Simulation summary

| Crystal | Symmetry | Case | Method | Remark | Result | experiment |
|---|---|---|---|---|---|---|
| tetragonal Ga$_{3}$Al$_{2}$N$_{5}$ | I-4m2, no. 119 | - | HSE06 | - | theoretical largest gap near E$_{F}$ 3.911 eV; theoretical energy gap between occupied and unoccupied states 3.911 eV | Al0.4Ga0.6N (alloy, wurtzite, P63mc): band gap = 4.22 eV (film, 295 K, optical transmission) |
| monoclinic YSc$_{4}$N$_{5}$ | C2/m, no. 12 | Sn at the Sc position (SnSc) (site 2 of 2), 1/12 substitution | mBJ | - | theoretical largest gap near E$_{F}$ 1.237 eV; theoretical energy gap between occupied and unoccupied states 0.000 eV | - |
| rhombohedral LaCr$_{2}$BO$_{6}$ | R32, no. 155 | neutral La monovacancy (VLa), 40-atom simulation cell | PBE | - | theoretical largest gap near E$_{F}$ 0.344 eV; theoretical energy gap between occupied and unoccupied states 0.251 eV | - |
| Mg5ZnS6 | C2/m | neutral Mg vacancy (site 2 of 3), 24-atom cell | LAK | - | theoretical largest gap near E$_{F}$ 2.658 eV; theoretical energy gap between occupied and unoccupied states 0.000 eV | - |
| GaAlO3 | Cm | - | HSE06+D3(BJ)-ATM | - | theoretical largest gap near E$_{F}$ 5.041 eV; theoretical energy gap between occupied and unoccupied states 5.041 eV | GaAlO3 (alloy, R-3c): band gap = 6.45 eV (film, XPS energy-loss onset) |
| trigonal W$_{2}$Mo$_{2}$S$_{7}$Te | P3m1, no. 156 | - | PBE+D3(BJ) | - | theoretical largest gap near E$_{F}$ 0.333 eV; theoretical energy gap between occupied and unoccupied states 0.333 eV | - |
| In3Al5P8 | Cm | neutral Al-on-P antisite (site 7 of 8), 32-atom cell | HSE06+D3(BJ) | doubtful | theoretical largest gap near E$_{F}$ 0.400 eV; M$_{tot}$ per cell 0.500 μ_B; largest atomic spin magnetic moment 0.079 μ_B | - |
| monoclinic InGaN$_{2}$ | Cm, no. 8 | Ge at the Ga position (GeGa) (site 2 of 3), 1/9 substitution | PBE | - | theoretical largest gap near E$_{F}$ 0.327 eV; theoretical energy gap between occupied and unoccupied states 0.000 eV | In0.5Ga0.5N (alloy, wurtzite, P63mc): band gap = 1.75 eV (film, 295 K, optical absorption) |
| rhombohedral Al$_{2}$AsSb | R3m, no. 160 | Si at the Al position (SiAl) (next to 3 As and 1 Sb), 1/14 substitution | AM05 | - | theoretical largest gap near E$_{F}$ 0.283 eV; theoretical energy gap between occupied and unoccupied states 0.000 eV | - |
| Sn$_{2}$GeS$_{2}$Se$_{4}$ | - | As at the Se position (AsSe) (site 1 of 4) in a sheet, x_As = 12.5% | HSE06 | doubtful: the k-mesh, or the interpolation on it, may be too coarse | theoretical largest gap near E$_{F}$ 0.435 eV | - |
| rhombohedral PbCdSSe | R3m, no. 160 | neutral S monovacancy (VS), 28-atom simulation cell | HSE06@PBE | - | theoretical largest gap near E$_{F}$ 0.832 eV | - |
| rhombohedral NaLiTaNbO$_{6}$ | R3, no. 146 | neutral Nb antisite on the Na site (NbNa), 40-atom simulation cell | HSEsol | - | theoretical largest gap near E$_{F}$ 3.891 eV; theoretical energy gap between occupied and unoccupied states 0.764 eV; M$_{tot}$ per cell 2 μ_B; largest atomic spin magnetic moment 0.816 μ_B | - |